Calculated properties

## Cd1 Hg1 S1 Se1 in P3m1
PBEsol results
volume per atom: 27 Å^3/atom

## Ca1 Se2 Y1 in P6$_3$/mmc
MS0 results
volume per atom: 25 Å^3/atom

## Au1 In1 Ni2 in P4/mmm, +1.5% (100) biaxial strain
r2SCAN results
volume per atom: 15 Å^3/atom

## Ba2 O6 Sc1 Sr1 in Fm$\bar{3}$m, pressure: 8 GPa
OFR2 results
volume per atom: 15 Å^3/atom

## bcc antimony
PET-OMat-S (machine-learned potential) results
volume per atom: 27 Å^3/atom
experiment: Sb (R-3m): volume = 30.14 Å³/atom (diffraction)

## wolframite indium niobate
LAK results
volume per atom: 13 Å^3/atom
experiment: volume = 11.96 Å³/atom (diffraction)

## Al1 Ga1 O2 Sc6 in Fmmm, -1% axial strain in the [010] direction
HSE06 results
volume per atom: 17 Å^3/atom

## Bi1 Rb1 Sn1 in P6$_3$mc
PBEsol results
volume per atom: 40 Å^3/atom

## PdPtCu2O4 in P2/m, -2% uniaxial strain along [001]
MACE-MPA-0 (machine-learned potential) results
volume per atom: 11 Å^3/atom

## Mo2WVSe5Te3 in Pm
r²SCAN+D3(BJ) results
volume per atom: 22 Å^3/atom

## WGeO4 in Pnna, +2% biaxial strain in the (001) plane
PBEsol results
volume per atom: 13 Å^3/atom

## monoclinic NbTe2 in C2/m, -0.5% biaxial strain in the (100) plane
PBEsol results
volume per atom: 25 Å^3/atom
experiment: unstrained NbTe2 (C2/m): volume = 26.20 Å³/atom (diffraction)

## Cd$_2$ZnC$_{10}$N$_4$O$_8$H$_{14}$Cl$_4$ in P$\bar{1}$
PBEsol+U results
volume per atom: 12 Å^3/atom

## I6 Na1 Ta1 in C2/m, +2% (010) biaxial strain
HSE06+D3 results
volume per atom: 42 Å^3/atom

## Cr1 Mn3 Ni2 in Amm2, +2.4% (001) biaxial strain
r2SCAN results
volume per atom: 11 Å^3/atom

## Sn4PbSe5 in I4/m, +2.4% uniaxial strain along [100]
SG4 results
volume per atom: 27 Å^3/atom